{"compound": "HfZr₃O₈", "space_group": "P4̄m2", "system": "+1.5% biaxial strain in the (001) plane", "method": "HSE06@PBE", "computed minimum direct energy gap [eV]": 5.985}
{"compound": "CaGaSnH", "space_group": "P3m1", "method": "r²SCAN", "computed minimum direct energy gap [eV]": 1.264}
{"compound": "Al₃PSb₂", "space_group": "I4̄m2", "method": "r²SCAN", "computed minimum direct energy gap [eV]": 1.191}
{"compound": "MgZn₃S₄", "space_group": "P3m1", "method": "HSE06@PBE", "computed minimum direct energy gap [eV]": 3.556, "experiment": "Zn0.75Mg0.25S (alloy, P63mc): band gap = 3.95 eV (film, 300 K, optical transmission)"}
{"compound": "V₂O₅", "space_group": "Pmmn", "system": "on the lattice of Ta2O5", "method": "HSE06+D3(BJ)", "computed minimum direct energy gap [eV]": 2.471, "experiment": "unstrained V2O5 (Pmmn): smallest direct gap = 2.3 eV (powder, diffuse reflectance)"}
{"compound": "TiO2", "space_group": "P42/nmc", "system": "on the lattice of ZrO2", "method": "r2SCAN0", "computed minimum direct energy gap [eV]": 4.551, "experiment": "unstrained TiO2 (anatase, I41/amd): smallest direct gap = 3.5 eV"}
{"compound": "CsSnBr₃", "space_group": "Pm3̄m", "system": "on the lattice of CsSnI3", "method": "HSE06@PBE", "computed minimum direct energy gap [eV]": 1.787}
{"compound": "W₂SSe₃", "space_group": "P3m1", "method": "PBE+D3(BJ)", "computed minimum direct energy gap [eV]": 1.058}